Calculated properties

According to HSE, KCuH2O2 [Pm] has a computed E_gap of 2.3 eV.
According to LDA, trigonal Si3H [P-3m1] has a computed E_gap of 0.8 eV.
According to LDA, Ti4V3MoN4 [Pmm2] (-1.5% biaxial strain in the (010) plane) has a computed E_gap of 0.0 eV.
Experiment gives unstrained BN (hexagonal (α-BN), P63/mmc) a band gap of 6.0 eV (approximate). At the PBE0 level, hexagonal BN (-2.25% biaxial strain in the (0001) plane) shows a computed E_gap of 5.7 eV.
According to GGA-PBE, BAl3N4 [Pm] has a computed E_gap of 4.2 eV.
According to r²SCAN, orthorhombic Ba3SrZr2O8 [Amm2] has a computed E_gap of 3.7 eV.
In experiments on AlN (P63mc), the band gap is 6.02 eV (298 K, direct). According to GW (G₀W₀@PBE), layered hexagonal AlN (started as P63/mmc) has a computed E_gap of 4.7 eV.
At the vdW-DF-cx level, Sc2AlN3 [I-4m2] shows a computed E_gap of 2.1 eV.
According to GGA-PBEsol, cubic ordered NaIn0.5Al0.5 [F-43m] has a computed E_gap of 0.0 eV.
According to LAK, Pb2ZrRuO6 [P4/mmm] has a computed E_gap of 0.0 eV.
At the HSE06@PBE level, monoclinic Hf2ZrS6 [C2/m] (+0.5% biaxial strain in the (001) plane) shows a computed E_gap of 1.7 eV.
In the lab, AlP (F-43m) shows a band gap of 2.52 eV (zincblende, 300 K, indirect). According to MS2, B3 AlP has a computed E_gap of 2.0 eV.
Measurements on unstrained Ga2O3 (α, corundum, R-3c) find a band gap of 5.1 eV. At the RPBE level, alpha-Ga2O3 [R-3c] (+1.6% biaxial strain in the (0001) plane, other dimensions held) shows a computed E_gap of 2.5 eV.
Experiment gives unstrained GaPO4 (P3121) a band gap of 7.1 eV. According to HSE06@PBE, tetragonal GaPO4 [I-4] (on the lattice of AlPO4) has a computed E_gap of 6.7 eV.
According to GGA-PBE, rhombohedral PdFe [R-3m] has a computed E_gap of 0.0 eV.
At the PBE+rVV10L level, rhombohedral WTiCGe [R3m] shows a computed E_gap of 0.0 eV.
When ScN (Fm-3m) is measured, the band gap is 0.9 eV. At the HSE level, layered hexagonal ScN shows a computed E_gap of 1.5 eV.
At the GGA-PBE level, orthorhombic Nb2WCrN4 [Amm2] (-2% biaxial strain in the (001) plane) shows a computed E_gap of 0.0 eV.
In experiments on GaP (F-43m), the band gap is 2.25 eV (p-type). According to GGA-PBEsol, tetragonal GaP [I-4m2] has a computed E_gap of 0.0 eV.
According to HSE06+D3(BJ), trigonal InGa3Al2N6 [P3m1] has a computed E_gap of 2.0 eV.
As measured, unstrained CdSe (P63mc) has a band gap of 1.7 eV (300 K). According to HSE06@PBE, wurtzite CdSe (+1.5% uniaxial strain along [11-20]) has a computed E_gap of 1.5 eV.
At the GGA-PBEsol level, Li2PtH4 [I4/mmm] shows a computed E_gap of 1.7 eV.
According to HSE06@PBE, orthorhombic Na2Si2Se5 [Cmcm] (-2.25% biaxial strain in the (100) plane, other dimensions held) has a computed E_gap of 3.4 eV.
At the GGA-PBEsol level, Ti3CN [R-3] shows a computed E_gap of 0.0 eV.
At the LDA level, monoclinic Sn4GeS3Te2 [Cm] (+1.5% uniaxial strain along [010]) shows a computed E_gap of 0.0 eV.
At the GGA-PBEsol level, hexagonal TiSe [P6_3/mmc] (+2.4% biaxial strain in the (0001) plane) shows a computed E_gap of 0.0 eV.
In the lab, Cs2LiVO4 (Cmc21) shows an optical gap of 3.7 eV (at an unstated temperature, by diffuse reflectance, on a polycrystalline sample). According to PBE0, orthorhombic Cs2LiVO4 [Cmc2_1] has a computed E_gap of 6.3 eV.
According to revTPSS, CdZnO2 [P3m1] has a computed E_gap of 0.0 eV.
According to LDA+U, TiTaO4 [Cmmm] has a computed E_gap of 0.0 eV.
At the B3LYP level, tetragonal RbKNb2O6 [P4/mmm] (+0.8% uniaxial strain along [001]) shows a computed E_gap of 3.1 eV.
In the lab, Sr2FeTaO6 (alloy, Pnma) shows a band gap of 2.08 eV (nanostructure, diffuse reflectance). According to GGA-PBEsol, tetragonal Sr2FeTaO6 [P4/mmm] (+6.75% shear strain between [100] and [001]) has a computed E_gap of 0.0 eV.
In experiments on MgO (Fm-3m), the band gap is 7.8 eV (direct). According to HSE06@PBE, wurtzite MgO [P6_3mc] has a computed E_gap of 5.1 eV.